Simulation summary

trigonal ordered Ga0.5Al0.5N (P3m1), V_Al^{0}, supercell of 36 atoms; GGA-PBEsol; mean outward shift of the defect site's first shell of neighbours: 0.227 Å; largest shift of a host atom: 0.233 Å
marcasite-type RuP2 (Pnnm), neutral P vacancy, 24-atom cell; vdW-DF2 (remark: doubtful); net spin moment of the cell: 0.003 μB; largest spin moment on one atom: 0.001 μB
rhombohedral ordered Ba0.5Ca0.5F2 (11-20) surface (R-3m), 6.2 Å slab; revPBE (remark: doubtful); calculated smallest direct gap: 6.031 eV
eta-AuSn4 (001) surface (Ccce), 10.0 Å slab; MACE-MPA-0 (machine-learned potential); surface energy: 0.4 J/m²
trigonal RuCu2Al6 (P-3m1); GGA-PBE; volume: 17 Å³ per atom
monoclinic ordered Hf0.5Zr0.5SeTe (P2/m); PBE+D3(BJ); density of states within about 0.2 eV of the Fermi level: 0.210 states/eV per atom; shear modulus (Hill average): 24.06 GPa; Young's modulus (Hill average): 57.48 GPa
RbCu4S3 (P4/mmm), Te substituting for S (8-fold site), 1 in 12; MACE-MPA-0 (machine-learned potential); substitution energy: 0.2 eV
rhombohedral WTiC2 (11-20) surface (R-3m), 7.6 Å slab; GGA-PBEsol; mean distance to the nearest neighbour: 2.077 Å; distance between the film's outermost nuclei: 6.180 Å; shortest distance between two atoms: 2.004 Å
tetragonal PbSn4Se5 (I4/mmm); GGA-PBE; elastic constant C33: 121.1 GPa; elastic constant C44: 17.07 GPa; Poisson's ratio (Hill average): 0.255
orthorhombic-I hafnium oxide (001) surface (Pbca), 5.0 Å slab; vdW-DF-C09; electron affinity: 4.1 eV [measured: HfO2 (phase not stated): electron affinity = 2.7 eV]
MgZnAsCl (P3m1), sheet, 2 layers; PBE+D3(BJ); mean distance to the nearest neighbour: 2.465 Å; height between the outermost atoms: 10.34 Å; mean spacing of the layers: 6.714 Å
orthorhombic Co2NiAgAl4 (Pmmm), Au_Co (site 1 of 2), 25% Au doping; GGA-PBEsol; density of states within about 0.4 eV of the Fermi level: 0.453 states/eV per atom; spin polarisation near the Fermi level: -14.73 %; net spin moment of the cell: 1.535 μB; largest spin moment on one atom: 0.645 μB
rhombohedral ordered Sn0.3Si0.7 (R3m), As_Si (site 7 of 7), 14.3% As doping; rVV10; density of states within about 0.4 eV of the Fermi level: 0.149 states/eV per atom
cubic NiPdCo4S8 (F-43m); PET-OMat-S (machine-learned potential); energy of formation: -0.4 eV per atom
trigonal ordered In0.5Ga0.5Sb (P3m1); GGA-PBEsol (remark: doubtful); elastic constant C44: 19.37 GPa; Poisson's ratio (Hill average): 0.278; Vickers hardness (empirical estimate): 3.622 GPa; longitudinal speed of sound in a polycrystal: 3.720 km/s; transverse speed of sound in a polycrystal: 2.064 km/s; elastic Debye temperature: 216.6 K
PdPtCl4, sheet; r²SCAN+D3(BJ)-ATM+SOC (remark: doubtful: it includes the strain energy of another functional's geometry); energy of formation: -0.5 eV per atom
monoclinic ordered In0.2Ga0.6Al0.2As (010) surface (Cm), 8.3 Å slab; GGA-PBE; ionization potential: 5.0 eV
WMo3S3Se5 (P3m1); r²SCAN+D3(BJ); lattice constant a: 3.250 Å; lattice constant c: 25.53 Å
trigonal Hf2TiCN2 (P3m1); PET-OMat-S (machine-learned potential); energy of formation: -1.5 eV per atom
beta-gallium telluride, sheet, 4-layer slab; PBE+D3(BJ); cleavage energy: 0.3 J/m²
rhombohedral CuAlHf2O6 (R3); BLYP; energy of formation: -2.9 eV per atom
orthorhombic PtPdGeSi (Pmn2_1); GGA-PBE; density of states within about 0.2 eV of the Fermi level: 0.245 states/eV per atom
monoclinic Ge2BiSb3Te8 (Pm), sheet, 1L; rev-vdW-DF2; calculated smallest direct gap: 0.565 eV
orthorhombic PdNiGeSi (010) surface (Pmc2_1), 5.9 Å slab; r²SCAN; work function: 4.2 eV
tetragonal Mg2AgSn2 (001) surface (I4_1/amd), 15.7 Å slab; GGA-PBEsol; density of states within about 0.2 eV of the Fermi level: 0.388 states/eV per atom
B4N3P (Cm), (010) surface, 4.1 Å film; r²SCAN; electron affinity: 5.6 eV
orthorhombic AuCuSn2 (Imm2); MACE-MPA-0 (machine-learned potential); shear modulus (Hill average): 18.80 GPa; Young's modulus (Hill average): 51.85 GPa
monoclinic In4GaAlP6 (Cm); GGA-PBE; calculated band gap: 0.8 eV
titanium tribromide, Pb_Ti in a sheet, 1 of 8 replaced; revPBE; work function: 4.8 eV
Ga2AlInP4 (Pm); GGA-PBEsol; mean distance from Al to its 4 nearest neighbours: 2.385 Å; mean distance from In to its 4 nearest neighbours: 2.493 Å
sodium iodide, (110) film, ca. 11 Å thick; HSE06@PBE; electron affinity: 2.1 eV
Hf3N4 (Fd-3m); PET-OMat-S (machine-learned potential); volume: 13 Å³ per atom [measured: Hf3N4 (I-43d): volume = 10.75 Å³/atom (diffraction)]